r²SCAN run on TlCuHfSe3 in Cmcm finished: electronic permittivity = 10.4, ionic permittivity = 34.4, refractive index = 3.23, birefringence = 0.478, reflectance below the gap = 0.278, electronic polarisability = 26.0 Å³ per formula unit
HSE run on low-temperature CrI₃ finished: electronic permittivity = 5.85, refractive index = 2.42, birefringence = 0.318, reflectance below the gap = 0.172, electronic polarisability = 20.3 Å³ per formula unit
HSE run on BaWF₆ in C2/m finished: electronic permittivity = 2.40, refractive index = 1.55, birefringence = 0.045, reflectance below the gap = 0.046, electronic polarisability = 9.16 Å³ per formula unit
HSE run on PtS₂ in R-3m finished: electronic permittivity = 11.5, refractive index = 3.39, birefringence = 1.233, reflectance below the gap = 0.296, electronic polarisability = 10.7 Å³ per formula unit
HSE run on CaYAlO₄ in I4mm finished: electronic permittivity = 3.66, refractive index = 1.91, birefringence = 0.027, reflectance below the gap = 0.098, electronic polarisability = 8.77 Å³ per formula unit; vs measured: CaYAlO4 (I4/mmm): refractive index = 1.9077 (at 589 nm, middle principal value)
r²SCAN run on Mg₂Si₂AsP₃ in C2 finished: electronic permittivity = 7.97, ionic permittivity = 2.34, refractive index = 2.82, birefringence = 0.062, reflectance below the gap = 0.227, electronic polarisability = 28.6 Å³ per formula unit
r2SCAN+U and HSE06 run on Al₉CrO₁₂(BO₃)₂ in P1 finished: electronic permittivity = 2.65, ionic permittivity = 3.72, refractive index = 1.63, birefringence = 0.038, reflectance below the gap = 0.057, electronic polarisability = 28.1 Å³ per formula unit
HSE run on NaAs in P2₁/c finished: electronic permittivity = 8.17, refractive index = 2.86, birefringence = 0.520, reflectance below the gap = 0.232, electronic polarisability = 7.88 Å³ per formula unit
HSE run on pseudobrookite Fe₂TiO₅ finished: electronic permittivity = 5.16, refractive index = 2.27, birefringence = 0.044, reflectance below the gap = 0.151, electronic polarisability = 12.7 Å³ per formula unit; vs measured: refractive index = 2.39 (pseudobrookite, at 589 nm)
HSE run on CaAl₂Se₄ in Cccm finished: electronic permittivity = 5.35, refractive index = 2.31, birefringence = 0.165, reflectance below the gap = 0.157, electronic polarisability = 24.6 Å³ per formula unit
r²SCAN run on Zn₂BeO₃ in Imm2 finished: electronic permittivity = 3.77, ionic permittivity = 5.13, refractive index = 1.94, birefringence = 0.019, reflectance below the gap = 0.102, electronic polarisability = 6.80 Å³ per formula unit
HSE run on Mg₃HgO₄ in Pmn2₁ finished: electronic permittivity = 3.52, refractive index = 1.88, birefringence = 0.057, reflectance below the gap = 0.093, electronic polarisability = 11.4 Å³ per formula unit
HSE run on YF₃ in P-3c1 finished: electronic permittivity = 2.55, refractive index = 1.60, birefringence = 0.009, reflectance below the gap = 0.053, electronic polarisability = 3.74 Å³ per formula unit; vs measured: YF3 (Pnma): electronic permittivity = 2.289 (along a, 295 K, polarized infrared reflectance), refractive index = 1.46 (at 2500 nm)
r2SCAN+U+rVV10 and HSE06 run on Cs₃Mo₂I₉ in P6₃/mmc finished: electronic permittivity = 4.06, ionic permittivity = 2.53, refractive index = 2.01, birefringence = 0.062, reflectance below the gap = 0.113, electronic polarisability = 70.1 Å³ per formula unit
r²SCAN run on SrBr2·H2O in Pnma finished: electronic permittivity = 3.10, ionic permittivity = 6.37, refractive index = 1.76, birefringence = 0.018, reflectance below the gap = 0.076, electronic polarisability = 11.2 Å³ per formula unit
r2SCAN+U and HSE06 run on Sr2BiCrO6 in C2/m finished: electronic permittivity = 4.74, ionic permittivity = 13.2, refractive index = 2.18, birefringence = 0.031, reflectance below the gap = 0.137, electronic polarisability = 17.3 Å³ per formula unit
r²SCAN run on Ba₃CaSb₂O₉ in P-3m1 finished: electronic permittivity = 4.08, ionic permittivity = 18.7, refractive index = 2.02, birefringence = 0.003, reflectance below the gap = 0.114, electronic polarisability = 26.5 Å³ per formula unit
HSE run on SrCoF₆ in C2/m finished: electronic permittivity = 2.75, refractive index = 1.66, birefringence = 0.079, reflectance below the gap = 0.061, electronic polarisability = 8.54 Å³ per formula unit
r2SCAN+U and HSE06 run on Y₂MnF₈ in C2/m finished: electronic permittivity = 2.48, ionic permittivity = 10.1, refractive index = 1.58, birefringence = 0.050, reflectance below the gap = 0.050, electronic polarisability = 10.2 Å³ per formula unit
HSE run on Mg₂SnSiN₄ in I-42m finished: electronic permittivity = 4.74, refractive index = 2.18, birefringence = 0.162, reflectance below the gap = 0.137, electronic polarisability = 12.8 Å³ per formula unit
r2SCAN and r2SCAN+rVV10 run on KSnAs in P6₃mc finished: electronic permittivity = 8.75, ionic permittivity = 2.38, refractive index = 2.96, birefringence = 0.673, reflectance below the gap = 0.245, electronic polarisability = 16.0 Å³ per formula unit
r²SCAN run on BaPbP2O7 in Pnma (remark: has imaginary modes) finished: electronic permittivity = 2.99, refractive index = 1.73, birefringence = 0.006, reflectance below the gap = 0.072, electronic polarisability = 16.5 Å³ per formula unit, highest polar longitudinal frequency = 1168 cm-1
r2SCAN and r2SCAN+rVV10 run on GeSbTe in Pnna finished: electronic permittivity = 12.8, ionic permittivity = 2.60, refractive index = 3.58, birefringence = 0.221, reflectance below the gap = 0.318, electronic polarisability = 18.5 Å³ per formula unit
r2SCAN+U and HSE06 run on MoP2O7 in Pa-3 (remark: has imaginary modes) finished: electronic permittivity = 3.13, refractive index = 1.77, birefringence = 0.000, reflectance below the gap = 0.077, electronic polarisability = 14.1 Å³ per formula unit, highest polar longitudinal frequency = 1292 cm-1
r²SCAN run on langasite-type Ba₃Zn₃(TeO₆)(PO₄)₂ finished: electronic permittivity = 3.14, ionic permittivity = 8.77, refractive index = 1.77, birefringence = 0.018, reflectance below the gap = 0.078, electronic polarisability = 32.8 Å³ per formula unit
HSE run on Ti₃SnO₈ in Immm finished: electronic permittivity = 5.42, refractive index = 2.33, birefringence = 0.223, reflectance below the gap = 0.159, electronic polarisability = 18.5 Å³ per formula unit
r²SCAN run on CaSn(PO₄)₂ in C2/m finished: electronic permittivity = 2.83, refractive index = 1.68, birefringence = 0.033, reflectance below the gap = 0.065, electronic polarisability = 13.7 Å³ per formula unit, highest polar longitudinal frequency = 1233 cm-1
HSE run on MnFe₃Te₄ in Cm finished: electronic permittivity = 8.15, refractive index = 2.85, birefringence = 0.145, reflectance below the gap = 0.231, electronic polarisability = 36.4 Å³ per formula unit
HSE run on MgZnSe₂ in P3m1 finished: electronic permittivity = 5.08, refractive index = 2.25, birefringence = 0.012, reflectance below the gap = 0.149, electronic polarisability = 13.3 Å³ per formula unit
r2SCAN and r2SCAN+rVV10 run on TlNdS₂ in R-3m finished: electronic permittivity = 6.67, ionic permittivity = 15.2, refractive index = 2.58, birefringence = 0.048, reflectance below the gap = 0.195, electronic polarisability = 17.3 Å³ per formula unit
HSE run on Zn₂(SeO₄)(TeO₃) in P2₁ finished: electronic permittivity = 3.30, refractive index = 1.82, birefringence = 0.067, reflectance below the gap = 0.084, electronic polarisability = 15.5 Å³ per formula unit
HSE run on Ca8N4S in F-43m finished: electronic permittivity = 6.93, refractive index = 2.63, birefringence = 0.000, reflectance below the gap = 0.202, electronic polarisability = 46.3 Å³ per formula unit